DFT results

| Compound | Space group | System | Theory | Remark | Result | experimental value |
|---|---|---|---|---|---|---|
| Cd2PbO4 | No. 55 | - | r²SCAN | - | magnetic moment 0.00 μ_B/atom | - |
| GdSbTe3 | No. 160 | - | r²SCAN+rVV10 | - | heat of formation -0.85 eV per atom | - |
| TbKTe4 | No. 125 | - | GGA-PBEsol | 4f levels left out | calculated energy gap 0.00 eV | - |
| ZnCd3Se4 | No. 121 | - | r²SCAN+rVV10 | - | ρ_calc 5.57 g/cm³; ΔE vs. competing phases 5 meV atom⁻¹; cohesive energy 2.81 eV per atom | - |
| Ba2CuO2Cl | R-3m | - | a photodiode's simulation (drift-diffusion, with HSE06's gap and AMSET on r²SCAN's bands) | - | photodiode f_3dB 0.34 GHz; bandwidth-efficiency product (BEP) 0.34 GHz; saturation photocurrent per unit area 22.6 A/cm²; quantum efficiency under 248 nm illumination 100 % | - |
| MoSc2O6 | No. 150 | temperature: 900, bands: hse06, carriers: electrons, doping: 19 | derived from AMSET without the carriers' screening of phonons (r²SCAN's bands fitted to HSE06's, with spin-orbit coupling), and from the phonons' Boltzmann equation (r²SCAN+U) | - | peak n-type ZT at 900 K with the lattice thermal conductivity scaled from 300 K 0.0553 | - |
| Cd2OTe | No. 122 | - | LAK | - | ρ_calc 6.10 g/cm³ | - |
| Na2N2F | No. 166 | - | r²SCAN+rVV10 | - | V/N 12.6 A^3/atom | - |
| cubic Sc2O3 | Ia-3 | - | HSE06 | - | lattice contribution to the a-axis thermal conductivity at 300 K (HSE06 + BTE) 14.25 W/m·K; BTE-calculated LTC along the b axis at 300 K using HSE06 14.25 W/m·K; lattice thermal conductivity along the c axis at 300 K (BTE, HSE06) 14.25 W/m·K; mean free path above which phonons carry half of the heat at 300 K (Boltzmann transport, HSE06) 71.8 nm; isotropic average of κl at 300 K in the absence of isotopic disorder (HSE06 Boltzmann transport calculation) 14.29 W/m·K; four-phonon scattering fraction for heat-carrying phonons at 300 K (BTE, HSE06) 2.2 % | thermal conductivity = 18 W/(m K) (295 K) |
| hexagonal InSc3 | No. 194 | - | r²SCAN, for the best-conducting or the mean polarisation | above a zero of ε1 at 0.57 eV that is too damped to count | energy of the first plasmon for the polarisation of highest conductivity or averaged over polarisations 12.88 eV | - |
| CdMgSe2 | No. 33 | - | r²SCAN+rVV10 | - | V/N 27.1 A^3/atom | - |
| Cu3LaSe3 | No. 162 | - | HSE06 | - | magnetic moment 0.00 μ_B/atom | - |